DFT results

Compound & Space group & Theory & Volume [A^3/atom] & expt. \\
\hline
Ti5WGe2Si2 & Cmmm & GGA-PBEsol & 15.0 & - \\
rubidium lithium vanadium sulfide (Rb2LiVS4) & Fddd & CHGNet 0.3.0+D3(BJ) (machine-learned potential) & 25.6 & volume = 27.53 Å³/atom (diffraction) \\